First-principles data

Q: What does PBEsol+D3(BJ) give for the (010) surface of Bi3InTe6 (Cmc21) (7.6 Å film) (remark: doubtful: it includes the strain energy of another functional's geometry)?
A: The γ$_{surf}$ is 0.51 J m⁻².

Q: What does HSE06 give for Sb$_{\mathrm{P}}$ in BaInP (No. 62) (1 out of 8)?
A: The DOS within ~0.4 eV of E$_{F}$ is 0.136 states/eV per atom.

Task: estimate the v2-sregTM result for the (100) AlPd$_{2}$ surface (No. 62) (film thickness 10.8 Å).
Answer: E$_{vac}$ − E$_{F}$ 4.33 eV

Q: What does r2SCAN+D3(BJ) give for kesterite Cu$_{2}$Se$_{4}$SnZn?
A: The computed HOMO-LUMO energy gap ΔE$_{HL}$ is 0.124 eV.

Q: What does HSE06 give for the (010) FrHPo surface (No. 38) (film thickness 6.2 Å)?
A: The E$_{vac}$ − E$_{CBM}$ is 1.90 eV.

Q: What does TM give for the (100) surface of RbO4I (I41/a) (9.0 Å film)?
A: The ionisation energy is 7.22 eV.

Task: estimate the r2SCAN+D3(BJ) result for Al$_{4}$CuMo$_{8}$Nb$_{2}$Pt (No. 8).
Answer: E$_{f}$ -0.18 eV/atom

Task: estimate the r²SCAN result for AgAu$_{3}$Ti$_{4}$Zn$_{8}$ (No. 139) (remark: doubtful: it includes the strain energy of another functional's geometry).
Answer: TiAuZn$_{2}$–TiAgZn$_{2}$ mixing energy (P4/mmm endmembers as reference) 5.319 meV per atom

Task: estimate the r²SCAN result for neutral V$_{\mathrm{As}}$ (site 4 of 4) in Al$_{3}$As$_{7}$Ga$_{4}$ (No. 5) (56-atom simulation cell, with respect to the elemental phases).
Answer: formation energy E$_{f}$ 4.21 eV

Q: What does HSE06+D3 give for an atomically thin sheet of C$_{3}$NH$_{5}$Br (No. 2) (1-layer)?
A: The ionisation energy is 7.63 eV.

Q: What does PET-OMAD-S (machine-learned potential) give for CNSiTi$_{4}$ (No. 36)?
A: The V/N is 12.1 Å³/atom.

Task: estimate the SG4 result for neutral V$_{\mathrm{Ga}}$ in BaGa$_{4}$Zn$_{3}$ (No. 123) (32-atom simulation cell).
Answer: DOS within ~0.4 eV of E$_{F}$ 0.434 states/eV per atom

Task: estimate the HSE12 result for the (001) AgZn$_{4}$ surface (No. 139) (film thickness 9.6 Å).
Answer: E$_{vac}$ − E$_{F}$ 4.08 eV

Q: What does SCAN give for P substituting for Se in ZrGaSe (P4/nmm) (1 in 8)?
A: The DOS within ~0.4 eV of E$_{F}$ is 0.403 states/eV per atom.

Q: What does MS-B86bl give for AuCuO$_{2}$ (No. 98)?
A: The DOS within ~0.4 eV of E$_{F}$ is 0.466 states/eV per atom.

Task: estimate the GGA-PBEsol result for Sc$_{\mathrm{Ca}}$ in CaCuF$_{5}$ (No. 15) (1 out of 4) (remark: not the ground state).
Answer: substitutional energy -3.13 eV

Q: What does optB88-vdW give for the (001) AsRhSr surface (No. 198) (film thickness 13.0 Å)?
A: The DOS within ~0.2 eV of E$_{F}$ is 0.521 states/eV per atom.

Task: estimate the HISS result for ClHK$_{2}$O (No. 11).
Answer: electron band mass 0.48 m_0

Q: What does GGA-PBEsol give for a thin (11$\bar{2}$0)-oriented layer of Mn$_{3}$N (~8 Å thick, outermost Mn replaced by Re)?
A: The DOS within ~0.2 eV of E$_{F}$ is 0.927 states/eV per atom.

Task: estimate the GGA-PBEsol result for Cs$_{2}$H$_{2}$S$_{4}$Th (No. 2).
Answer: E$_{f}$ -1.22 eV/atom

Q: What does r²SCAN give for a neutral P-on-Pt antisite (site 3 of 3) in Pt8In2P (P4/mmm) (33-atom cell)?
A: The DOS within ~0.4 eV of E$_{F}$ is 0.331 states/eV per atom.

Task: estimate the SG4 result for the (11$\bar{2}$0) B$_{3}$Ir surface (No. 187) (film thickness 7.3 Å).
Answer: γ$_{surf}$ 2.40 J m⁻²

Task: estimate the HSE06 result for a neutral Mg-on-La antisite (next to 12 La) in MgLa7 (Fm-3m) (32-atom cell).
Answer: DOS within ~0.4 eV of E$_{F}$ 1.039 states/eV per atom

Task: estimate the LDA result for the (311) alpha-Sn surface (No. 227) (7.9-Å-thick slab passivated with hydrogen).
Answer: E$_{vac}$ − E$_{CBM}$ 3.97 eV

Task: estimate the OFR2 result for AuBr$_{5}$La$_{4}$ (No. 12).
Answer: DOS within ~0.2 eV of E$_{F}$ 0.554 states/eV per atom

Q: What does r²SCAN give for NbRhSi (Pnma)?
A: The a is 6.411 angstrom, the b-axis length is 3.749 angstrom and the cell length c is 7.305 angstrom.
Experimentally, NbRhSi (Pnma) has a = 6.376, b = 3.743, c = 7.283 Å (diffraction, on the paper's own axes).

Q: What does TM give for NbNi$_{4}$Ti$_{3}$ (No. 107) (remark: doubtful: it includes the strain energy of another functional's geometry)?
A: The TiNi–NbNi mixing energy (P4/nmm endmembers as reference) is -26.53 meV per atom.

Q: What does LDA give for the (11$\bar{2}$0) Ga$_{5}$Sr surface (No. 191) (film thickness 11.4 Å) (remark: doubtful: it includes the strain energy of another functional's geometry)?
A: The γ$_{surf}$ is 0.78 J m⁻².

Task: estimate the HSE06 result for the (11$\bar{2}$0) HfN$_{4}$TiV$_{2}$ surface (No. 160) (film thickness 4.5 Å).
Answer: E$_{vac}$ − E$_{F}$ 3.29 eV

Q: What does vdW-DF-cx give for the (010) surface of V5Cu (Cmmm) (12.0 Å film)?
A: The computed bandgap energy is 0.00 eV.

Task: estimate the r²SCAN result for neutral V$_{\mathrm{Zn}}$ in CdMg$_{2}$O$_{4}$Zn (No. 115) (32-atom simulation cell).
Answer: cell spin magnetic moment 2 μB and maximum atom-resolved spin moment 0.435 μB

Q: What does MVS give for Pt$_{\mathrm{Pd}}$ (site 1 of 3) in CuNiPd$_{4}$Sn$_{2}$ (No. 47) (6.25% Pt doping)?
A: The DOS within ~0.4 eV of E$_{F}$ is 0.372 states/eV per atom.